When Mg4HgSeTe4 (Imm2) is calculated with r2SCAN, the cell volume per atom is 32.7 Å^3/atom.

When CrPt5 (P-62m) is calculated with HSE06 (remark: not the ground state), the density of states N(E) averaged over approximately EF ± 0.2 eV is 0.604 states/eV per atom, the spin polarisation in the vicinity of the Fermi level is 35.69 % and the largest local spin magnetic moment μ_spin is 3.495 μB.

We ran LAK on TaNb3AsN3 (Pmm2) (remark: doubtful: it includes the strain energy of another functional's geometry) and found that its formation energy per atom is -0.83 eV atom⁻¹.

When NaLiBe2Sb2 (P-3m1) (uniaxial strain ε = +3.6% along [11-20]) is calculated with PET-OMAD-S (machine-learned potential) (remark: without LO-TO splitting), the highest Γ-point phonon frequency is 459 cm⁻¹.

When HfZrNb2Ge2 (I4mm) is calculated with r2SCAN, the density of states N(E) averaged over approximately EF ± 0.2 eV is 0.477 states/eV per atom.

We ran r²SCAN+rVV10 on Sc2TiMnAu8 (I4/mmm) and found that its density of states N(E) averaged over approximately EF ± 0.4 eV is 0.330 states/eV per atom, its spin polarisation in the vicinity of the Fermi level is 5.96 % and its largest local spin magnetic moment μ_spin is 4.346 μB.

We ran HSE06 on Ca2Zn2S3Se (Pm) and found that its computed minimum direct energy gap is 2.623 eV.

When YRhPt (Imma) (same cell size and shape as LaRhPt) is calculated with HSE06, the density of states N(E) averaged over approximately EF ± 0.2 eV is 0.764 states/eV per atom.

We ran PBEsol on CoWF6 (R-3) (remark: doubtful) and found that its crystal density is 5.418 g/cm³, its cell parameter a is 5.218 Å, its length of lattice vector c is 13.91 Å and its avg. NN distance at the Co site (6 neighbors) is 2.029 Å.

When Ra3Sr3S2O4 (P-1) is calculated with r²SCAN+D3(BJ), the computed E_gap is 2.56 eV.

When Mg3STe2 (P-3m1) (+2% biaxial strain in the (10-10) plane, other dimensions held) is calculated with PBEsol, the strain energy is 7.354 meV atom⁻¹ and the mean in-plane stress σ∥ (positive = tensile) is 2.460 GPa.

When Ge2N2O (Cmc21) is calculated with optB86b-vdW, the cell volume per atom is 13.8 Å^3/atom. As measured, it has a volume of 13.68 Å³/atom (diffraction).

We ran r2SCAN on Ca3BPO3 (P63/mmc) and found that its min. optical phonon freq. at Γ (imag. as negative) is 83.24 cm⁻¹, its average lattice thermal conductivity at 300 K is 3.438 W/mK, its κph(300 K) perpendicular to the c axis is 3.301 W/mK, its κL,c(300 K) is 3.711 W/mK and its mean κ_lat of the monoisotopic crystal at T = 300 K is 3.486 W/mK.

We ran EV93 on Bi2O2Se (I4/mmm) and found that its computed minimum direct energy gap is 1.726 eV.

We ran DD-r²SCANH on ScAlN2 (Pmc21) and found that its computed minimum direct energy gap is 3.796 eV.

When Ca2Mg2PAsI2 (P2/m) is calculated with PBEsol (remark: doubtful: the cell and its end members may not have kept one structure), the energy relative to the composition-weighted average of Ca4PAsI2 and Mg4PAsI2 in their P2/m forms is 2.470 meV atom⁻¹.

When TaV2Ir3Rh3Zn3 (Imm2) is calculated with HSE06, the cell volume per atom is 13.8 Å^3/atom.

We ran HSE06 on kesterite Ag2ZnSnTe4 and found that its formation energy per atom is -0.34 eV atom⁻¹.

We ran r²SCAN+D4 on Ba2CN2Br2 (C2/m) and found that its total (electronic + ionic) dielectric constant is 7.7.

We ran WC on Zr2TiAg (P4/mmm) and found that its formation energy per atom is -0.09 eV atom⁻¹.

When LiSiNO (R3m) is calculated with r2SCAN, the cell volume per atom is 9.5 Å^3/atom.

When Rb2LiScCl6 (Fm-3m) is calculated with mTASK, the computed minimum direct energy gap is 5.471 eV.

We ran LC-ωPBE on lead(II) metasilicate (Pm-3m) and found that its computed minimum direct energy gap is 8.935 eV.

When Ca2AgInS4 (Cm) is calculated with LDA, the computed minimum direct energy gap is 0.710 eV.